Calculations on Nb2V2Si4As3P (space group I4mm) with PBEsol yield a calculated band gap of 0.00 eV.
With HSE06, we obtain for Ca2SnO4 (space group Pbam) a maximum first-shell Sn–neighbour separation r_max of 2.140 Å.
Calculations on LaPdAl (space group P-6m2) with HSE06 yield a N(E) within ~0.2 eV of E_F of 0.645 states/eV per atom and a mean Fermi speed of 5.248 10⁵ m/s.
Calculations on Hf8NiGe3 (space group P422) (shear strain of +4.5% between the [100] and [001] directions) with TM yield a N(E) within ~0.4 eV of E_F of 0.790 states/eV per atom.
Calculations on Ti4CoAl3 (space group Cm) (+1% (001) biaxial strain) with r2SCAN yield a maximum first-shell Al–neighbour separation r_max of 3.201 Å and a perpendicular strain ε_⊥ along the (001) normal of -0.989 %.
Calculations on Pb2BiTaO6 (space group P4/mmm) with MS2 (remark: doubtful: it includes the strain energy of another functional's geometry) yield an E_form of -1.58 eV atom⁻¹.
With LDA, we obtain for Fe2Co5Ni2Si (space group P4/mmm) an E_form of -0.08 eV atom⁻¹.
With PBEsol, we obtain for Ru2Ni (space group Cmcm) a volume per atom of 12.4 Å3/atom.
Calculations on Kr (space group Fm-3m) with LDA (remark: doubtful) yield a hole conductivity effective mass (directional harmonic mean) of 2.691 mₑ.
With OFR2, we obtain for AlGa3Sn4S4 (space group Pm) (pressure: 4.5 GPa) (remark: doubtful: the cells may differ in a second way, such as a distortion that only some of them made, so their differences needn't come from the stated change) a N(E) within ~0.4 eV of E_F of 0.269 states/eV per atom.
With mBEEF, we obtain for La2Ru4GeSb3 (space group P-4m2) (on the lattice of La2Ni4GeSb3) a calculated band gap of 0.00 eV.
Calculations on TiOsFeAl (space group F-43m) with r2SCAN yield a lowest zone-center optical phonon frequency (negative if imaginary) of 191.1 cm⁻¹.
With HSE06, we obtain for hexagonal delafossite ScCuO2 (shear strain of +3.6% between the [1-100] and [11-20] directions) a mean nearest-neighbour (NN) spacing of 1.903 Å, a minimum first-shell distance around Cu of 1.836 Å and a maximum first-shell Cu–neighbour separation r_max of 1.836 Å.
Calculations on Pb3Cd2Se2Te3 (space group R3m) with r2SCAN yield a calculated band gap of 0.50 eV.
With rev-vdW-DF2, we obtain for As4Te5 (space group P2_1/m) an E_form of 0.10 eV atom⁻¹.
With HISS, we obtain for MnCoGe (space group P6_3/mmc) a net magnetic moment μ of 1.50 μ_B/atom. In the lab, it shows a net moment of 0.927 μB/atom.
Calculations on ordered PbSe0.5Te0.5 (space group Pmn2_1) with LDA (remark: doubtful) yield a calculated band gap of 0.29 eV. Experiment gives PbSe0.5Te0.5 (alloy, Fm-3m) a band gap of 0.3 eV (300 K, optical gap).
With vdW-DF2, we obtain for Mg2NiGaO6 (space group R3) (-0.5% biaxial strain in the (0001) plane) a net magnetic moment μ of 0.10 μ_B/atom.
Calculations on MgZnGeSiAs4 (space group I-4) (uniaxially strained by +2.4% along [110], zero transverse strain) with PBEsol yield a strain energy E_s of 4.359 meV per atom and a longitudinal stress in uniaxial tension (+) or compression (−) of 2.546 GPa.
Calculations on In4AlP4Sb (space group R3m) (under uniaxial strain of +1% in the [0001] direction) with MACE-MPA-0 (machine-learned potential) yield a volume per atom of 27.1 Å3/atom.
With PBEsol, we obtain for CoGe2 (space group C2/m) an E_form of -0.21 eV atom⁻¹.
With PET-OMat-S (machine-learned potential), we obtain for V2CoNi3 (space group P4/mmm) a volume per atom of 11.5 Å3/atom.
Calculations on Pd9AuSn2 (space group P-3m1) with PBEsol yield an E_form of -0.35 eV atom⁻¹.
With r2SCAN, we obtain for Pb2Ge3 (space group R3m) (with the lattice vectors of Sn2Ge3) a mean nearest-neighbour (NN) spacing of 2.548 Å and an average nearest-neighbor distance at the 4-coordinate Pb site of 2.674 Å.